DFT results

compound, space group, system, experiment, functional, V/N [Å^3/atom]
inverse perovskite Ba3OPb, -, -, volume 32.54 Å³/atom (diffraction), DFT-PBEsol, 32
CoF4KLi, P63, -, -, PBE+U, 17
Ba4Hf3O10S2Zr, P4mm, -, -, MACE-MPA-0 (machine-learned potential), 17
Ag2AsClTl2, Pmn21, -2% uniaxial deformation along [001], -, DFT-PBE, 29
La2SSe2, P-6m2, -1.5% biaxial strain parallel to (10-10), -, DFT-r2SCAN, 34
CSi3, P21/m, -, -, PET-OMAD-S (machine-learned potential), 15
AgCsO, I4/mmm, -, volume 26.96 Å³/atom (diffraction), DFT-PBEsol, 26
WMoSe4, P-3m1, +3% biaxial strain in the (0001) plane, -, rev-vdW-DF2, 22
Ba2LaNbS6, C2/m, -, -, PET-OMAD-S (machine-learned potential), 26
CrN4NbW2, P3m1, +2% biaxial strain parallel to (0001), -, r²SCAN+rVV10, 10
O6S2Sn, Pa-3, -, -, AM05, 14
L12 ScPt3, Pm-3m, -, volume 15.50 Å³/atom (diffraction), DFT-r2SCAN, 16
Cu3AsS4, Pmn21, -0.8% biaxial strain in the (001) plane, unstrained Cu3AsS4 (Pmn21): volume 18.37 Å³/atom (diffraction), DFT-PBE, 18
O4RuV, Cmmm, -2.4% uniaxial deformation along [001], -, vdW-DF-cx, 10
MgO2Zn, P-4m2, +0.5% biaxial strain parallel to (001), -, PET-MAD-S 1.6 (machine-learned potential), 12
Fe6AlPN2, I-42m, -, -, DFT-PBEsol, 10
Co4Ta2Nb2Si7, I4/mmm, -, -, DFT-PBE, 13
P4Sn3, I-43d, at 20 GPa, -, PET-OMAD-S (machine-learned potential), 17
Ge3Mo5, I4/mcm, -1.6% biaxial strain parallel to (001), -, DFT-PBE, 15
AlO3Sc, R3c, -, "AlO3Sc (Pnma): volume 9.30 Å³/atom (293 K, diffraction)", SevenNet-l3i5+D3(BJ) (machine-learned potential), 10
K4ZnP2, R-3m, +0.5% biaxial strain in the (0001) plane, unstrained K4ZnP2 (R-3m): volume 34.53 Å³/atom (diffraction), SevenNet-l3i5 (machine-learned potential), 35
Al2LuO6Sc, Imm2, -, -, SevenNet-l3i5 (machine-learned potential), 10
Mg2Se3Sn2Te3, Cm, -, -, DFT-PBEsol, 27
AuIn2, Fm-3m, -, volume 22.91 Å³/atom (diffraction), DFT-PBEsol, 23
Ge3Si, P-3m1, +1.6% uniaxial deformation along [0001], -, DFT-r2SCAN, 22
HfPtSe3Te, P3m1, +2% biaxial strain parallel to (0001), -, optB88-vdW, 26
ReSSe, P-6m2, -, -, PBE+D3(BJ), 18
Cu2NI, I-4m2, at 2 GPa, -, PET-OMAD-S (machine-learned potential), 19
Ge2Ni3PdSi2, Pm, +2% uniaxial deformation along [001], -, MACE-MPA-0 (machine-learned potential), 14
Cd5Hg3S4Se4, R3m, -, -, DFT-PBE, 28
Re2TaTi, Pmmm, +1% biaxial strain parallel to (010), -, DFT-PBEsol, 15
Au, Fm-3m, -, volume 16.96 Å³/atom (diffraction), DFT-PBE, 18